Calculated properties

Lu3Co2Zn intermetallic (P4/mmm, no. 123) by PET-OMat-S (machine-learned potential) => shear modulus (Hill average) 40.03 GPa, Young's modulus (Hill average) 101.7 GPa, elastic constant C11 136.9 GPa, elastic constant C12 56.82 GPa, elastic constant C13 47.84 GPa, elastic constant C33 97.99 GPa
ordered Mg0.25Cd0.25Zn0.5Te (P3m1, no. 156) by PET-OMat-S (machine-learned potential) => shear modulus (Hill average) 15.65 GPa, Young's modulus (Hill average) 41.20 GPa, elastic constant C11 58.34 GPa, elastic constant C12 28.48 GPa, elastic constant C13 22.26 GPa, elastic constant C33 74.18 GPa
TaPd2Al intermetallic (P63/mmc, no. 194) by PET-OMAD-S (machine-learned potential) => shear modulus (Hill average) 74.24 GPa, Young's modulus (Hill average) 196.8 GPa, elastic constant C11 285.2 GPa, elastic constant C12 146.9 GPa, elastic constant C13 114.7 GPa, elastic constant C33 370.5 GPa
AuPd4 intermetallic (R-3m, no. 166) by PET-OMat-S (machine-learned potential) => shear modulus (Hill average) 37.65 GPa, Young's modulus (Hill average) 104.5 GPa, energy relative to the I4/mmm structure 9.53 meV/atom, Poisson's ratio (Hill average) 0.388, longitudinal speed of sound in a polycrystal 3.972 km/s, transverse speed of sound in a polycrystal 1.699 km/s
In2S2Se (R-3m, no. 166) by rev-vdW-DF2 => shear modulus (Hill average) 23.16 GPa, Young's modulus (Hill average) 58.02 GPa, elastic constant C11 110.0 GPa, elastic constant C12 37.97 GPa, elastic constant C13 19.12 GPa
Pb2PtO2F2 (I4/mmm, no. 139) by SevenNet-l3i5 (machine-learned potential) => shear modulus (Hill average) 28.73 GPa, Young's modulus (Hill average) 78.30 GPa, elastic constant C11 182.9 GPa, elastic constant C12 107.8 GPa, elastic constant C13 61.52 GPa, elastic constant C33 98.87 GPa
Sr2Rh2Ni intermetallic (Immm, no. 71) by PET-OMat-S (machine-learned potential) => shear modulus (Hill average) 23.52 GPa, Young's modulus (Hill average) 63.05 GPa, Poisson's ratio (Hill average) 0.340, longitudinal speed of sound in a polycrystal 3.826 km/s, transverse speed of sound in a polycrystal 1.883 km/s, elastic Debye temperature 224.6 K
Mg3PN3 (P63/mmc, no. 194) by r²SCAN => shear modulus (Hill average) 52.25 GPa, Young's modulus (Hill average) 134.7 GPa, elastic constant C11 143.2 GPa, elastic constant C12 86.68 GPa, elastic constant C13 74.59 GPa, elastic constant C33 207.8 GPa
RhPb2 intermetallic (Fm-3m, no. 225) by PET-OMat-S (machine-learned potential) => shear modulus (Hill average) 4.34 GPa, Young's modulus (Hill average) 12.77 GPa, elastic constant C11 100.5 GPa, elastic constant C12 60.81 GPa, elastic constant C44 0.33 GPa, Poisson's ratio (Hill average) 0.471
SrGa2P2 (P63/mmc) by PET-OMAD-S+D3(BJ) (machine-learned potential) => shear modulus (Hill average) 50.29 GPa, Young's modulus (Hill average) 122.0 GPa, elastic constant C11 139.7 GPa, elastic constant C12 45.55 GPa, elastic constant C13 33.37 GPa, elastic constant C33 136.0 GPa
NaMg5 (P6/mmm), on the lattice of SrMg5 by SevenNet-l3i5 (machine-learned potential) => shear modulus (Hill average) 12.12 GPa, Young's modulus (Hill average) 30.86 GPa, elastic constant C11 35.88 GPa, elastic constant C12 15.55 GPa, elastic constant C13 14.08 GPa, elastic constant C33 45.98 GPa
gold gallium selenide (AuGaSe2) (C2/m, no. 12), at the lattice parameters of AuAlSe2 by PET-OMAD-S (machine-learned potential) => shear modulus (Hill average) 15.41 GPa, Young's modulus (Hill average) 43.07 GPa, Poisson's ratio (Hill average) 0.397, longitudinal speed of sound in a polycrystal 3.394 km/s, transverse speed of sound in a polycrystal 1.401 km/s, elastic Debye temperature 167.3 K
WNi7 intermetallic (I4/mmm, no. 139) by MACE-MPA-0 (machine-learned potential) => shear modulus (Hill average) 94.81 GPa, Young's modulus (Hill average) 247.0 GPa, elastic constant C11 298.5 GPa, elastic constant C12 172.7 GPa, elastic constant C13 165.2 GPa, elastic constant C33 278.4 GPa
Sr2ZrO2S2 (I4/mmm, no. 139) by SevenNet-0 (machine-learned potential) => shear modulus (Hill average) 47.16 GPa, Young's modulus (Hill average) 120.6 GPa, elastic constant C11 197.2 GPa, elastic constant C12 78.59 GPa, elastic constant C13 41.45 GPa, elastic constant C33 129.6 GPa
Co (Fm-3m) by MEAM (force field) => shear modulus (Hill average) 88.34 GPa, Young's modulus (Hill average) 230.2 GPa, elastic constant C11 279.3 GPa, elastic constant C12 152.3 GPa, elastic constant C44 110.2 GPa, Poisson's ratio (Hill average) 0.303 [experiment: Young's modulus = 199.7 GPa (β (fcc), 298 K), C11 = 225 GPa (298 K), C12 = 160 GPa (298 K), C44 = 92 GPa (298 K), Poisson's ratio = 0.337 (β (fcc), 298 K); Co (P63/mmc): shear modulus = 75 GPa]
chromium phosphide (CrP2) (P-6m2, no. 187) by vdW-DF3-opt1 => shear modulus (Hill average) 78.18 GPa, Young's modulus (Hill average) 198.4 GPa, elastic constant C11 185.7 GPa, elastic constant C12 90.10 GPa, elastic constant C13 90.08 GPa, elastic constant C33 472.9 GPa
CuAgPO3 (Pc, no. 7) by GGA-PBEsol => shear modulus (Hill average) 18.67 GPa, Young's modulus (Hill average) 47.36 GPa, Poisson's ratio (Hill average) 0.268, longitudinal speed of sound in a polycrystal 3.541 km/s, transverse speed of sound in a polycrystal 1.993 km/s
HfZrAl intermetallic (P63/mmc, no. 194) by MACE-MPA-0 (machine-learned potential) => shear modulus (Hill average) 58.52 GPa, Young's modulus (Hill average) 149.2 GPa, elastic constant C11 183.0 GPa, elastic constant C12 91.71 GPa, elastic constant C13 58.51 GPa, elastic constant C33 212.1 GPa
Sc4RuNi2Zn intermetallic (R-3m, no. 166) by GGA-PBEsol => shear modulus (Hill average) 52.70 GPa, Young's modulus (Hill average) 137.1 GPa, elastic constant C11 185.7 GPa, elastic constant C12 85.25 GPa, elastic constant C13 76.15 GPa, elastic constant C33 187.9 GPa
CsSnI2Br perovskite (P4/mmm) by GGA-PBEsol => shear modulus (Hill average) 8.88 GPa, Young's modulus (Hill average) 23.13 GPa, highest zone-centre vibration of the computed cell 74.25 cm⁻¹, Poisson's ratio (Hill average) 0.302, longitudinal speed of sound in a polycrystal 2.652 km/s, transverse speed of sound in a polycrystal 1.413 km/s
B4N3P (Amm2, no. 38) by GFN1-xTB (tight binding) => shear modulus (Hill average) 231.9 GPa, Young's modulus (Hill average) 548.2 GPa, Poisson's ratio (Hill average) 0.182, Vickers hardness (empirical estimate) 35.01 GPa, longitudinal speed of sound in a polycrystal 13.57 km/s, transverse speed of sound in a polycrystal 8.461 km/s
sodium beryllium tin phosphide (Na2BeSnP2) (P3m1, no. 156) by SevenNet-l3i5 (machine-learned potential) => shear modulus (Hill average) 19.52 GPa, Young's modulus (Hill average) 50.71 GPa, elastic constant C11 111.2 GPa, elastic constant C12 44.18 GPa, elastic constant C13 14.78 GPa, elastic constant C33 50.03 GPa
CaAg2SnTe4 (I-42m) by PET-OMAD-S (machine-learned potential) => shear modulus (Hill average) 5.58 GPa, Young's modulus (Hill average) 15.85 GPa, elastic constant C11 46.64 GPa, elastic constant C12 39.46 GPa, elastic constant C13 33.82 GPa, elastic constant C33 30.54 GPa
NaMgBiI6 (P312) by r²SCAN => shear modulus (Hill average) 7.11 GPa, Young's modulus (Hill average) 18.48 GPa, elastic constant C11 30.58 GPa, elastic constant C12 13.33 GPa, elastic constant C13 8.73 GPa